compound  space group  theory  volume per atom [Å3/atom]  experimental value
Ti7AlBi2O2  I4/mmm  r2SCAN  16.5  -
YAl12  P63/m  r2SCAN  17.4  -
Bi4Si3Se12  I-43d  r²SCAN+rVV10  28.3  -
K4NaIn2SbTe4S4  P-42m  r²SCAN+rVV10  30.7  -
Li17Zn15N16  I-43m  r2SCAN  9.5  -
Y4Hf5N10  P2/m  r2SCAN  13.6  -
CdCO3 (cadmium carbonate)  Cmcm  r2SCAN  11.9  CdCO3 (R-3c): volume 11.39 Å³/atom (diffraction)
Y2Sn3N6  C2/m  r2SCAN  13.9  -
Li6TeS2  I4/mmm  HSE06  17.5  -
CsLa8Au2Sn2As5Te2  R-3m  r²SCAN+rVV10  31.2  -
In2(O2)F4  C2/m  r²SCAN+rVV10  13.2  -
RhZr4Te8  P-3m1  r2SCAN  28.0  -
Sr11Ta3O18  P-3  r2SCAN  15.5  -
LiCuCdGeS4  Pc  r2SCAN  20.7  -
MgCdTa4O12  Cmmm  HSE06  11.9  -
TlRhGeS4  R-3  r2SCAN  25.6  -
Ba3SrCu2Sc2O6Te2  P4mm  r²SCAN+rVV10  18.3  -
Ag10GaAl5F28  P4/m  r²SCAN+rVV10  12.3  -
Ca4SnSe4S  C2/m  r2SCAN  26.0  -
Li11Ti24N36  Pmmm  PBEsol  9.2  -
CaHfO3 (calcium hafnate)  R-3  LDA  12.9  -
orthorhombic antiperovskite Ba3SiO  -  r²SCAN+rVV10  30.4  -
CsCo20As6  Cmmm  r2SCAN  13.3  -
CsK3Ba8O10  P-3m1  r²SCAN+rVV10  22.3  -